Calculations on Ti₂RuRh in Fm3̄m with LDA yield a density of states within about 0.2 eV of the Fermi level of 0.957 states/eV per atom and a mean Fermi velocity of 3.181 10⁵ m/s.
With r2SCAN+D3(BJ)-ATM, we obtain for CsRbHBr in R3m a volume of 36.6 Å³ per atom.
With TM, we obtain for Nb4Rh4Sn3Sb in P-43m (-0.5% biaxial strain in the (111) plane) a density of states within about 0.4 eV of the Fermi level of 0.870 states/eV per atom.
With r2SCAN, we obtain for ZnPbAsSb in Cc a volume of 29.7 Å³ per atom.
Calculations on ZnIn₂GeN₄ in I4̄2m with PET-MAD-S 1.6+D3(BJ) (machine-learned potential) yield an energy of formation of -0.25 eV per atom.
With r2SCAN, we obtain for Ag2BiAsO6 in C2 (+1.2% uniaxial strain along [100]) a lowest optical phonon at the zone centre (negative if imaginary) of 63.88 cm⁻¹.
With PBEsol, we obtain for NbMoCo6 in P4/mmm a density of states within about 0.2 eV of the Fermi level of 1.025 states/eV per atom, a spin polarisation near the Fermi level of -15.08 %, a shear modulus (Hill average) of 121.2 GPa, a Young's modulus (Hill average) of 313.8 GPa, an elastic constant C11 of 354.8 GPa and an elastic constant C12 of 211.2 GPa.
With MACE-MPA-0 (machine-learned potential), we obtain for AgCu₄Al₃ in P3m1 an energy of formation of 0.00 eV per atom.
Calculations on KGaSi in P-6m2 with GAM yield a bulk modulus of 33 GPa.
With r2SCAN, we obtain for MgZnZr₂Bi₂ in Imma a volume of 23.7 Å³ per atom.
Calculations on Sc₂YAlO₆ in R3̄ with LDA yield a mean electron mass of 1.67 electron masses.
With PET-MAD-S 1.6 (machine-learned potential), we obtain for ScTi2N3 in P-3m1 a volume of 10.1 Å³ per atom.
With r2SCAN, we obtain for CaSnO₃ (calcium stannate) in R3c a calculated band gap of 3.05 eV. In the lab, CaSnO3 (Pnma) shows a band gap of 4.6 eV (powder, diffuse reflectance).
With r2SCAN, we obtain for trigonal silver fulminate (AgNCO) (remark: without LO-TO splitting) a top optical phonon of 2176 cm⁻¹.
With PBEsol, we obtain for YGe3 in Cmcm a longest distance from Y to its first shell of neighbours of 3.214 Å.
With r2SCAN, we obtain for KBaBi in F4̄3m a volume of 48.8 Å³ per atom.